PBE+D3(BJ) gives a (100)-oriented surface of cassiterite (tin(IV) oxide) (9.5 Å film) a VBM depth below vacuum of 7.8 eV. Experiment gives SnO2 (rutile, P42/mnm) an ionisation energy of 8.5 eV. rSCAN gives the (110) surface of zinc-blende AlP (F-43m) (7.7 Å film) a VBM depth below vacuum of 6.1 eV. DFT (PBE) gives 9R-zinc monosulfide(11-20) (5.6 Å film) a VBM depth below vacuum of 6.1 eV. Measurements on ZnS (phase not stated) find an ionisation energy of 7.5 eV (photothreshold). DFT (PBEsol) predicts that TaS4 (P4/mcc) has a DOS within ~0.4 eV of E_F of 0.229 states/eV per atom.